DFT results

HSE06 run on Al₄HfZr₂C₆ [R3̄m], neutral antisite Al on the Hf sublattice (Al_Hf), 52-atom cell finished: mean density of states in a window of roughly ±0.4 eV centred on E_F = 0.129 states/eV per atom
v2-sregTM run on NiAl3 [Pnma], Mn substituting for Ni, 1 in 8 finished: mean density of states in a window of roughly ±0.4 eV centred on E_F = 0.348 states/eV per atom
r²SCAN+rVV10 run on Hg₂Zn₃Se₃Te₂(112̄0) surface [R3m], 8.5 Å film (remark: doubtful: it includes the strain energy of another functional's geometry) finished: surface formation energy = 0.30 J m⁻²
HSE06 run on Y₂IrNi₃As₄ [P4̄m2] finished: mean density of states in a window of roughly ±0.4 eV centred on E_F = 0.318 states/eV per atom
r²SCAN+D3(BJ) run on alpha-UO₃(101̄0) surface [P3̄m1], 16.3 Å film finished: valence band maximum below the vacuum level = 7.67 eV
PET-OMat-S (machine-learned potential) run on La₂Lu₂Co₂Sn₅ [Cm] finished: heat of formation = -0.56 eV/atom
BEEF-vdW run on RbNa₂TaSe₄ [I4̄2m] finished: m_e* = 0.98 m_0
rVV10 run on PuIr₂Si₂(100) surface [P4/nmm], 8.2 Å film (remark: not the ground state) finished: mean density of states in a window of roughly ±0.2 eV centred on E_F = 1.484 states/eV per atom, spin polarization near the Fermi level = 68.11 %, maximum site-projected spin moment = 4.974 μB
SG4 run on LaPdGa [P31m], substitutional In impurity at the Ga site (In_Ga), 1 in 9 (remark: doubtful: it includes the strain energy of another functional's geometry) finished: substitutional energy = 0.21 eV
r²SCAN run on BaGe₇P₁₂ [R3̄], substitutional Pb impurity at the P site (Pb_P) (site 1 of 2), 1 in 24 finished: calculated largest energy gap near the Fermi level = 1.050 eV, calculated gap between the highest occupied and lowest unoccupied levels = 0.000 eV [experiment: undoped BaGe7P12 (R-3): band gap = 1.6 eV (powder, diffuse reflectance)]
r²SCAN run on Mg₃Au [P6₃cm] finished: lattice parameter a = 8.043 angstrom, c-axis lattice parameter = 8.519 angstrom [experiment: a = 8.072, c = 8.488 Å]
r²SCAN run on Sc₃GaCN [P3̄m1], substitutional Ge impurity at the Ga site (Ge_Ga), 1 in 6 finished: mean density of states in a window of roughly ±0.4 eV centred on E_F = 0.490 states/eV per atom